We ran DFT (PBE) on tetragonal Mn₂BaSb₂ (I4/mmm) and found that its V/N is 27 Å³ per atom. We ran r2SCAN+U on orthorhombic NiLaSrO₄ (Cmmm) and found that its V/N is 13 Å³ per atom. When orthorhombic CoFe₃P₂ (Amm2) is calculated with DFT (r2SCAN), the V/N is 11 Å³ per atom. We ran r2SCAN+rVV10 on monoclinic FeCuCl₆ (P2/c) and found that its V/N is 23 Å³ per atom. We ran DFT (r2SCAN) on cubic FeMn₂H₆ (Fm3̄m) and found that its V/N is 7 Å³ per atom. When orthorhombic distrontium cerium oxide (Pbam) is calculated with r2SCAN+U, the V/N is 16 Å³ per atom. We ran r2SCAN+rVV10 on tetragonal ThAu₂Tl₂Te₄ (I4̄2d) and found that its V/N is 29 Å³ per atom. When monoclinic SnLaSb₄ (P2₁/m) is calculated with DFT (r2SCAN), the V/N is 32 Å³ per atom. We ran DFT (r2SCAN) on trigonal elemental cadmium (P3̄m1) and found that its V/N is 22 Å³ per atom. In the lab, Cd (P63/mmc) shows a volume of 21.59 Å³/atom (diffraction). We ran r2SCAN+U on monoclinic Li₇Co₃O₁₀ (C2/m) and found that its V/N is 8 Å³ per atom. When Li2MnSnSe4 (Pmn21) is calculated with r2SCAN+rVV10, the V/N is 25 Å³ per atom. When monoclinic TiAlNaO₄ (P2₁/m) (NSP calculation) is calculated with DFT (r2SCAN), the V/N is 12 Å³ per atom.